DFT results

MACE-MPA-0 (machine-learned potential) predicts that Pt7GeSi [P3m1] has an atomic volume of 15.8 Å³/atom.
MACE-MPA-0 (machine-learned potential) gives CaF2-type AuIn2 an atomic volume of 25.0 Å³/atom. In the lab, it shows a volume of 22.91 Å³/atom (diffraction).
r²SCAN+rVV10 predicts that HfZr2NbO8 [R-3m] (at 2.5 GPa) has an atomic volume of 10.6 Å³/atom.
PBE predicts that cubic double perovskite Sr2CrReO6 (+0.5% biaxial strain in the (001) plane) (remark: doubtful) has an atomic volume of 12.3 Å³/atom.